{"formula": "Ti3FeCoZn", "sg": "I4/mmm", "xc": "MS-PBEl", "density of states within about 0.4 eV of the Fermi level [states/eV per atom]": 0.625, "spin polarisation near the Fermi level [%]": 33.41, "largest spin moment on one atom [μB]": 1.353}
{"formula": "Pd2Bi", "sg": "#36", "xc": "PBEsol", "volume [Å³/atom]": 18.5}
{"formula": "Ag8In2Sn(110) surface", "sg": "#12", "case": "slab thickness = 8.1 Å", "xc": "LDA", "remark": "doubtful: it includes the strain energy of another functional's geometry", "surface energy [J/m2]": 1.09}
{"formula": "Sc3PdO", "sg": "I4/mcm", "case": "(100) surface, 12.1 Å film", "xc": "PBEsol", "work function [eV]": 2.83}
{"formula": "PtSn4-type IrSn4(010) surface", "case": "slab thickness = 17.2 Å", "xc": "PBEsol", "calculated band gap [eV]": 0.00, "experimental value": "bulk IrSn4 (I41/acd): band gap = 0 eV (a metal, no gap)"}
{"formula": "RhPtNiGa(110) surface", "sg": "#216", "case": "slab thickness = 6.3 Å", "xc": "N12", "work function [eV]": 4.64}
{"formula": "Ti2CoNiGe2", "sg": "Pmc21", "xc": "LDA", "density of states within about 0.4 eV of the Fermi level [states/eV per atom]": 0.753}
{"formula": "V3SnO8", "sg": "#3", "xc": "HSE06", "density of states within about 0.4 eV of the Fermi level [states/eV per atom]": 0.001, "largest spin moment on one atom [μB]": 0.892}